DFT results

1. tetragonal CuAgB2Se4 (space group I-4), (001) plane strained biaxially by +1.5%, remaining dimensions unchanged: HSE06 calculated band gap 2.70 eV
2. monoclinic CrPS3 (space group C2/m): rev-vdW-DF2 volume 18.5 Å³ per atom
3. Fe2Si8As3P5 (space group P1), P1 order with 53% unlike pairs: MS0 (remark: doubtful: it includes the strain energy of another functional's geometry) energy relative to the P1 order with 58% unlike pairs -8.964 meV/atom
4. CoIn2PbO6 (space group R3): rMS-RPBEl density of states within about 0.2 eV of the Fermi level 0.274 states/eV per atom, spin polarisation near the Fermi level -90.89 %, largest spin moment on one atom 2.674 μB
5. monoclinic strontium nitride (space group C2/m), uniaxially strained by +3% along [100]: PET-OMat-S (machine-learned potential) energy relative to the unstrained cell 1.453 meV/atom, uniaxial stress, positive in tension 0.066 GPa
6. tetragonal K2MgCl2I2 (space group I4/mmm), at 1 GPa: MACE-MPA-0 (machine-learned potential) volume 31.7 Å³ per atom
7. Nb2C (space group P-3m1), +2% biaxial strain in the (11-20) plane: HSE06 calculated band gap 0.00 eV; vs experimental value: unstrained NbC0.5 (alloy, orthorhombic): band gap 0 eV (a metal, no gap)
8. Ba3CaS4 (space group Pmma): r2SCAN volume 30.9 Å³ per atom
9. tetragonal Au2CdZn (space group I4/mmm): RPA@r2SCAN energy relative to the P4/mmm structure 43.90 meV/atom
10. orthorhombic MnFe3Pd3Ni (space group Pmm2), at 4 GPa: PBEsol density of states within about 0.2 eV of the Fermi level 0.703 states/eV per atom, spin polarisation near the Fermi level -50.79 %, largest spin moment on one atom 3.364 μB
11. monoclinic C4H8N2O3 (space group P21): rVV10 volume 8.0 Å³ per atom; vs experimental value: volume 8.03 Å³/atom (90 K, diffraction)
12. orthorhombic CrGeO3 (space group Pmma), magnetic moments reversed on every other (100) plane: rVV10 volume 12.5 Å³ per atom
13. Tb2O2Se (space group I4/mmm): SevenNet-l3i5 (machine-learned potential) volume 18.2 Å³ per atom
14. Cd5MgTe5S (space group Cm), on the lattice of Ca5MgTe5S: HSE06 calculated smallest direct gap 1.008 eV
15. monoclinic TaNb3As4Se4 (space group C2): PBEsol density of states within about 0.4 eV of the Fermi level 0.641 states/eV per atom
16. tetragonal YIn2As3 (space group I4/mmm): SevenNet-l3i5 (machine-learned potential) bulk modulus 59 GPa
17. tetragonal yttrium pyrogermanate: PBEsol lowest optical phonon at the zone centre (negative if imaginary) 63.62 cm⁻¹, mean electronic relative permittivity 3.798, long-wavelength refractive index (mean over directions) 1.949, birefringence (extraordinary less ordinary index) -0.012; vs experimental value: refractive index 1.84
18. trigonal Ti3S4SeTe (space group P3m1), at 8 GPa: LDA volume 17.0 Å³ per atom
19. orthorhombic FeCo5 (space group Cmmm): r2SCAN calculated band gap 0.00 eV
20. trigonal Zr2Ni4GaSb (space group P-3m1), uniaxially strained by +2% along [1-100]: TASK density of states within about 0.2 eV of the Fermi level 0.486 states/eV per atom
21. orthorhombic Zr3AlN (space group Cmcm): PBEsol density of states within about 0.2 eV of the Fermi level 0.627 states/eV per atom
22. trigonal Mg3Al3Si2TaO14 (space group P321): r2SCAN formation energy -3.10 eV per atom
23. trigonal Ge6SSe3Te2 (space group P3m1), ε_biax = +2% in the (0001) plane: r2SCAN volume 24.8 Å³ per atom
24. CuBSSe (space group Cc): r2SCAN volume 15.4 Å³ per atom
25. orthorhombic SrCaPd2O6 (space group Amm2), ε = -2.4% along [010], all other strain components zero: TASK (remark: doubtful) electron effective mass 1.65 electron masses
26. monoclinic Mg2Zn4SSe5 (space group Cm): PET-MAD-S 1.6 (machine-learned potential) bulk modulus 58 GPa
27. trigonal Co2AlSi2 (space group P-3m1), ε_biax = -2% in the (0001) plane: MACE-MPA-0 (machine-learned potential) volume 12.1 Å³ per atom
28. orthorhombic Y3Cu3AlIn2 (space group Amm2), Amm2 ordering, 33% unlike pairs: MACE-MPA-0 (machine-learned potential) volume 20.7 Å³ per atom
29. tetragonal ThCuPO (space group P4/nmm), (110) plane strained biaxially by +2%, remaining dimensions unchanged: MACE-MPA-0 (machine-learned potential) energy relative to the unstrained cell 11.36 meV/atom, mean in-plane stress, positive in tension 5.586 GPa
30. tetragonal FeRh3Ni3 (space group I4mm): PET-OMat-S (machine-learned potential) elastic constant C44 131.9 GPa, Poisson's ratio (Hill average) 0.299, longitudinal speed of sound in a polycrystal 5.564 km/s, transverse speed of sound in a polycrystal 2.980 km/s, elastic Debye temperature 427.5 K
31. trigonal NaLa2Se3 (space group P-3m1): r2SCAN calculated band gap 0.00 eV
32. Fe2Sb3 (space group R-3c): HSE12 calculated band gap 0.00 eV